NaMgF3 (space group Pm-3m) by HSE06 → calculated least direct gap 8.80 eV
Rb2Zn3Mo6O16 (space group P-3m1, #164) by HSE06 → calculated least direct gap 2.82 eV
NaIn5Se8 (space group F-43m) by HSE06 → calculated least direct gap 0.49 eV, calculated band gap with spin-orbit coupling 0.39 eV
Sr3SnSeS3 (space group Pm-3m, #221) by HSE06 → calculated least direct gap 1.04 eV, calculated band gap with spin-orbit coupling 0.71 eV
NaBe2Ge3P7 (space group Pmmn) by HSE06 → calculated least direct gap 0.64 eV
perovskite YGaO3 by r2SCANh → calculated least direct gap 5.80 eV, density 6.30 g/cm³, energy above competing phases 30 meV/atom
NaZn2AlO4 (space group Pmn21, #31) by HSE06 → calculated least direct gap 4.25 eV
LaZnPO (space group P4/nmm) by HSE06 → calculated least direct gap 1.43 eV, calculated band gap with spin-orbit coupling 1.39 eV; vs expt.: band gap 1.5 eV (approximate)
SrLaMgPN4 (space group I-4) by HSE06 → calculated least direct gap 3.86 eV, calculated band gap with spin-orbit coupling 3.57 eV, density 4.99 g/cm³, energy above competing phases 95 meV/atom
Bi2O5 (space group C2/c, #15) by HSE06 → calculated least direct gap 0.44 eV
half-Heusler TiIrSb by HSE06 → calculated least direct gap 2.56 eV; vs expt.: smallest direct gap 2.4 eV (powder, diffuse reflectance)
Cu2HgSnTe2Se2 (space group C2) by HSE06 → calculated least direct gap 0.37 eV, calculated band gap with spin-orbit coupling 0.24 eV